Simulation summary

Li3NbTeS3 (space group R3m, No. 160) / PBEsol / average volume per atom 29 Å3/atom
Al2Ru (311) surface (space group Fm-3m, No. 225), 12.2 Å slab / LDA / ⟨dNN⟩ 2.430 Å / slab thickness d between the centres of the outermost atoms 10.87 Å / shortest interatomic distance 2.349 Å
strontium boride (SrB6) (space group Pm-3m, No. 221), (110)-oriented surface, 5.9 Å slab / SCAN / work function 4.9 eV [lab value: SrB6 (Pm-3m): work function 2.67 eV (thermionic emission)]
RuZrTiN3 (space group P3m1, No. 156), sulfur-on-nitrogen substitution (next to 3 Ru and 3 Ti), dopant: S, 16.7% / SCAN / electronic density of states near the Fermi level (within about 0.4 eV) 0.335 states/eV per atom
AlB2-type yttrium diboride, chlorine-on-boron substitution, (0001)-oriented, in-plane biaxial strain of -1%, 1 of 16 sites doped / MACE-MPA-0 (machine-learned potential) / energy of substitution 2.3 eV
SnSSe (space group P3m1, No. 156), sheet, 3 monolayers / HSE06@PBE (remark: doubtful) / E_vac − E_CBM 5.0 eV
SiSn (space group F-43m), (110) surface, 10.7 Å film, hydrogen-capped / PBE / E_vac − E_CBM 3.6 eV
Al2PAs (space group P3m1), (11-20) surface, 9.9 Å film / r2SCAN / VBM depth below vacuum 5.8 eV
Sr2H3I (space group P-3m1, No. 164) / PET-OMat-S+D3(BJ) (machine-learned potential) / average volume per atom 19 Å3/atom
α-quartz BeF2 (space group P3121), (0001) surface, 10.6 Å film / revTPSS / theoretical electronic band gap 7.5 eV
ordered Hf0.5Ti0.5Si2 (space group F222, No. 22) / PBE / a 4.935 Å / lattice parameter b 8.451 Å / lattice parameter c 8.773 Å
hexagonal GST147, bismuth-on-tellurium substitution (site 3 of 4), 1-in-21 replacement / rev-vdW-DF2 / energy of substitution 0.9 eV
CoPt, (11-20) film, about 8 Å thick ({110} on the underlying cubic axes), with Ni for the outermost Co / r2SCAN / theoretical electronic band gap 0.0 eV
SrSO3 (space group P21/m), (010) surface, 13.1 Å film / vdW-DF2 / VBM depth below vacuum 6.3 eV
ordered Ga0.2Al0.8 (space group P-1, No. 2), neutral missing gallium atom, 35-atom supercell / PBEsol / electronic density of states near the Fermi level (within about 0.4 eV) 0.400 states/eV per atom
Fe4Ni3 (space group C2/m, No. 12) / RPBE / net magnetic moment μ 1.8 μB per atom
Na2Mg2SbAs (space group Pmma, No. 51), germanium-on-antimony substitution, 1-in-4 replacement / PBE / theoretical width of the largest electronic gap close to EF 0.860 eV / theoretical E_gap (HOMO-LUMO) 0.000 eV
Li2NbAsO6 (space group R3, No. 146), tungsten-on-niobium substitution, 1-in-4 replacement / PBEsol / a 5.064 Å / lattice parameter c 14.03 Å / mean distance between the dopant and its 6 nearest neighbours 1.951 Å / relative variation of the volume per atom 0.964 %
HfNi2Si2 (space group I4/mmm), Sb substituting for Si, 1 in 10 / r²SCAN+rVV10 / energy of substitution 2.0 eV
VFeCoAl (110) surface (space group F-43m, No. 216), 5.9 Å slab / LDA / electronic density of states near the Fermi level (within about 0.2 eV) 0.830 states/eV per atom / maximum spin magnetic moment on a single atom 0.001 μB
CaNiH3 (space group R-3m), Ti substituting for Ca, 1 in 7 / PBEsol (remark: doubtful) / total magnetic moment per cell 1.258 μB / maximum spin magnetic moment on a single atom 0.887 μB
NiAs2 (space group Fm-3m), (110) surface, 8.3 Å film / LDA / theoretical electronic band gap 0.0 eV [lab value: bulk NiAs2 (β, rammelsbergite, marcasite type, Pnnm): band gap 0.05 eV (ceramic, thermal gap, approximate, from data at 400-500 K, resistivity vs temperature)]
MoSSe (space group C2/m) / r²SCAN+rVV10 / theoretical electronic band gap 0.8 eV [lab value: MoSSe (P3m1): band gap 1.96 eV (film, 1 layer, 13 K, scanning tunnelling spectroscopy)]
Cu2InAlO4 (11-20) surface (space group P-3m1, No. 164), 7.7 Å slab / HSE06 / VBM depth below vacuum 5.3 eV